Simulation summary

Calculations on β-LiGaO2 with PBE+D3 yield a lattice parameter along the a axis of 5.413 Å, a b lattice parameter of 6.357 Å and a c lattice constant of 5.027 Å. As measured, it has a = 5.406, c = 5.013 Å (on the paper's own axes).

Calculations on Ba5Ta4O15 (P-3m1) with r²SCANh yield a lattice parameter along the a axis of 5.788 Å and a c lattice constant of 11.830 Å. Experimentally, it has a = 5.776, c = 11.82 Å (diffraction).

With r²SCAN+D3, we obtain for MnPSe3 (R-3) (remark: D3 may have made this false) a lattice parameter along the a axis of 6.344 Å and a c lattice constant of 20.005 Å. In the lab, it shows a = 6.387, c = 19.996 Å (rhombohedral layered van der Waals, hexagonal setting, diffraction).

Calculations on TiN with optB88-vdW yield a lattice parameter along the a axis of 4.243 Å. In the lab, it shows a = 4.246 Å (cubic, 298 K).

Calculations on 6H-perovskite Ba3MgSb2O9 with revPBE yield a lattice parameter along the a axis of 5.966 Å and a c lattice constant of 14.766 Å. Measurements on it find a = 5.844, c = 14.409 Å (diffraction).

With revPBE+D3, we obtain for La3Se4 (I-43d) a lattice parameter along the a axis of 8.938 Å. When it is measured, a = 9.06 Å (diffraction).

With revPBE, we obtain for Pd2HfIn (Fm-3m) a lattice parameter along the a axis of 6.639 Å. Measurements on it find a = 6.53 Å (polycrystal, powder XRD).

Calculations on chalcopyrite MnGeP2 with revPBE+D3 (remark: D3 may have made this false) yield a lattice parameter along the a axis of 5.445 Å and a c lattice constant of 10.257 Å.

With r²SCAN+D3, we obtain for D03 Fe3Ga a lattice parameter along the a axis of 5.766 Å. Experimentally, Fe3Ga (Fm-3m) has a = 5.812 Å.

Calculations on vysotskite (PdS) (P42/m) with revTPSS yield a lattice parameter along the a axis of 6.442 Å and a c lattice constant of 6.635 Å. When PdS (P42/m) is measured, a = 6.44, c = 6.64 Å (PdS type).

Calculations on inyoite (CaB3O3(OH)5·4H2O) with vdW-DF3-opt2 (remark: it relaxed far from the starting structure) yield a lattice parameter along the a axis of 8.319 Å, a b lattice parameter of 11.323 Å, a c lattice constant of 10.888 Å and an interaxial angle β of 113.30 deg.

Calculations on Zn2PN3 (Cmc21) with r²SCAN+rVV10 yield a lattice parameter along the a axis of 9.305 Å, a b lattice parameter of 5.435 Å and a c lattice constant of 4.921 Å. As measured, it has a = 9.378, b = 5.477, c = 4.924 Å (powder X-ray diffraction, on the paper's own axes).

With DFT (PBE), we obtain for MnGa4 (Im-3m) a lattice parameter along the a axis of 5.598 Å. When it is measured, a = 5.596 Å (cubic PtHg4 type, 300 K, powder X-ray diffraction).

Calculations on lacunar spinel GaV4Se8 (F-43m) with DFT (r2SCAN) yield a lattice parameter along the a axis of 10.202 Å. In experiments on it, a = 10.141 Å (cubic lacunar spinel, powder, 300 K, x-ray diffraction).

With vdW-DF-cx, we obtain for Li2ZnGe (F-43m) a lattice parameter along the a axis of 6.113 Å. In the lab, it shows a = 6.114 Å (cubic, single crystal, 173 K, single-crystal X-ray diffraction).

Calculations on Ba2YInTe5 (Cmc21) with revPBE yield a lattice parameter along the a axis of 4.615 Å, a b lattice parameter of 20.913 Å and a c lattice constant of 14.479 Å. In the lab, it shows a = 4.514, b = 20.087, c = 14.093 Å (153 K, diffraction, on the paper's own axes).

Calculations on LiInS2 (Pna21) with DFT (PBE) yield a lattice parameter along the a axis of 6.986 Å, a b lattice parameter of 8.152 Å and a c lattice constant of 6.580 Å. As measured, it has a = 6.874, b = 8.033, c = 6.462 Å (orthorhombic wurtzite-type (beta-NaFeO2 type), Pna21 setting, X-ray diffraction, on the paper's own axes).

With DFT (PBEsol), we obtain for Na2ZnGe2Se6 (I4/mcm) a lattice parameter along the a axis of 7.739 Å and a c lattice constant of 18.646 Å. When it is measured, a = 7.757, c = 18.734 Å (293 K, diffraction).

With vdW-DF3-opt2, we obtain for HgCr2Se4 (Fd-3m) a lattice parameter along the a axis of 10.796 Å. Experiment gives it a = 10.753 Å (spinel, 298 K).

Calculations on hexagonal MnAs with DFT (r2SCAN) yield a lattice parameter along the a axis of 3.749 Å and a c lattice constant of 5.711 Å. Experiment gives it a = 3.71, c = 5.691 Å (NiAs type, 293 K).

Calculations on LaCu2 (P6/mmm) with DFT (r2SCAN) yield a lattice parameter along the a axis of 4.298 Å and a c lattice constant of 3.868 Å. Experimentally, it has a = 4.345, c = 3.819 Å (diffraction).

With optB86b-vdW, we obtain for YCd4O(BO3)3 (Cm) a lattice parameter along the a axis of 7.940 Å, a b lattice parameter of 15.762 Å, a c lattice constant of 3.494 Å and an interaxial angle β of 99.73 deg.

Calculations on KIO4 (I41/a) with DFT-LDA yield a lattice parameter along the a axis of 5.601 Å and a c lattice constant of 11.924 Å. Measurements on KIO4 (I41/a) find a = 5.75, c = 12.63 Å (tetragonal).

Calculations on CaC2-type GdC2 with DFT (PBE) yield a lattice parameter along the a axis of 3.737 Å and a c lattice constant of 6.273 Å. Experiment gives it a = 3.718, c = 6.275 Å (diffraction).

Calculations on MgGa2S4 (C2/c) with r²SCANh yield a lattice parameter along the a axis of 12.842 Å, a b lattice parameter of 22.598 Å, a c lattice constant of 6.400 Å and an interaxial angle β of 108.51 deg.

With DFT (PBEsol), we obtain for rutile IrO2 a lattice parameter along the a axis of 4.475 Å and a c lattice constant of 3.152 Å. When IrO2 (P42/mnm) is measured, a = 4.49, c = 3.14 Å (rutile).

With DFT (r2SCAN), we obtain for normal spinel MgAl2O4 a lattice parameter along the a axis of 8.084 Å. Experimentally, it has a = 8.083 Å (face-centred cubic).

Calculations on LaCuOTe (P4/nmm) with DFT (PBE) yield a lattice parameter along the a axis of 4.189 Å and a c lattice constant of 9.431 Å. In experiments on it, a = 4.181, c = 9.342 Å (Rietveld refinement of powder diffraction).

Calculations on Sr4V2O4(Se2O5)(SeO3)4 (Fdd2) with DFT-LDA yield a lattice parameter along the a axis of 11.917 Å, a b lattice parameter of 24.554 Å and a c lattice constant of 12.401 Å. In the lab, it shows a = 12.158, b = 25.161, c = 12.859 Å (296 K, diffraction, on the paper's own axes).

Calculations on Bi3O4Cl (C2/c) with DFT (r2SCAN) yield a lattice parameter along the a axis of 19.452 Å, a b lattice parameter of 5.692 Å, a c lattice constant of 5.730 Å and an interaxial angle β of 105.69 deg.

Calculations on BaSn2S5 (Pccn) with vdW-DF-cx yield a lattice parameter along the a axis of 6.673 Å, a b lattice parameter of 10.643 Å and a c lattice constant of 11.189 Å. As measured, it has a = 6.674, b = 10.607, c = 11.394 Å (293 K, diffraction, on the paper's own axes).

Calculations on PbVO3Cl (Pnma) with r²SCAN+D4 yield a lattice parameter along the a axis of 10.123 Å, a b lattice parameter of 5.254 Å and a c lattice constant of 7.198 Å. In experiments on PbVO3Cl (Pnma), a = 10.03, b = 5.273, c = 7.173 Å (295 K, powder X-ray diffraction, on the paper's own axes).